Compound & Symmetry & System & Method & Remark & Theoretical electronic band gap [eV] & measured \\
\hline
Ga4AsP3 & P-43m & - & GW (G₀W₀@PBE) & - & 1.69 & GaP0.75As0.25 (alloy, F-43m): band gap = 2.12 eV (300 K, indirect, single-crystal epitaxial film, optical measurement) \\
(10$\bar{1}$0) Mg$_{2}$CdZn$_{3}$O$_{6}$ surface & P31m & film thickness 5.0 Å & GGA-PBEsol & - & 1.86 & - \\
(001) rutile hafnium oxide surface & P4$_{2}$/mnm & film thickness 8.0 Å & GGA-PBEsol & doubtful & 3.19 & bulk HfO2 (monoclinic, P21/c): band gap = 5.7 eV \\
(0001) Cu$_{2}$ZrP$_{2}$ surface & P$\bar{3}$m1 & film thickness 18.2 Å & RPBE & - & 0.00 & - \\
Si$_{2}$GeN$_{4}$ & P2$_{1}$/m & - & HSE06 & - & 5.26 & - \\
(11$\bar{2}$0) ordered Cs$_{0.5}$K$_{0.5}$Br surface & R$\bar{3}$m & film thickness 5.0 Å & HSE06 & - & 5.08 & - \\
(101) ordered Al$_{0.5}$In$_{0.5}$ surface & P4/mmm & film thickness 12.9 Å & GGA-PBE & - & 0.00 & - \\
NaCl-type tin arsenide & - & - & GGA-PBEsol & - & 0.00 & - \\
ordered Ge$_{2.5}$Si$_{1.5}$C & Cm & - & LDA & - & 0.00 & - \\
wulfenite (lead molybdate) & - & - & HSE06@PBE & - & 3.81 & - \\
α-cristobalite SiO2 & P41212 & (001) surface, 6.9 Å film & LDA & - & 3.54 & bulk SiO2 (amorphous): band gap = 8.8 eV (photoconductivity threshold taken as the gap) \\
B3 aluminum phosphide & - & - & HSE06 & - & 2.29 & band gap = 2.45 eV (zincblende, 298 K, indirect) \\
Cs2SnI6 & Fm-3m & - & LAK & - & 0.70 & - \\
InGaS$_{3}$ & Cc & - & GGA-PBEsol & - & 1.22 & InGaS3 (P61): band gap = 2.73 eV (imaging spectroscopic ellipsometry) \\
(100) B$_{3}$N$_{2}$As surface & Imm2 & film thickness 8.6 Å & BLYP & - & 1.69 & - \\
calcium fluoride (CaF$_{2}$) & Pnma & (010)-oriented surface, film thickness 5.5 Å & GGA-PBE & - & 6.77 & bulk CaF2 (Fm-3m): band gap = 11.8 eV \\
boron arsenide (BAs) & P$\bar{6}$m2 & 2D sheet, 1L nanosheet & rev-vdW-DF2 & - & 0.85 & bulk BAs (cubic, F-43m): band gap = 1.81 eV \\
(110) Na$_{3}$Cl$_{2}$Br surface & I4/mmm & film thickness 5.7 Å & r2SCAN+D3(BJ) & - & 5.65 & - \\
(11$\bar{2}$0) In$_{2}$GaPAs$_{2}$ surface & P3m1 & film thickness 4.2 Å & GGA-PBE & - & 1.66 & - \\
1T-hafnium diselenide & P$\bar{3}$m1 & 2D sheet, 2 monolayers & HSE06@PBE & - & 1.20 & bulk HfSe2 (CdI2 type, P-3m1): band gap = 1.13 eV (indirect, optical absorption) \\
(010) monoclinic lanthanum borate surface & - & film thickness 5.1 Å & HSE06 & - & 5.25 & - \\
BaCaZr$_{2}$O$_{6}$ & I$\bar{4}$2m & - & LDA & - & 3.63 & - \\
Al2PAs & Cm & (010) surface, 7.9 Å film & HSE06+D4 & - & 1.97 & - \\
(010) SiGe$_{2}$N$_{4}$ surface & P2$_{1}$/m & film thickness 4.5 Å & WC & - & 0.54 & - \\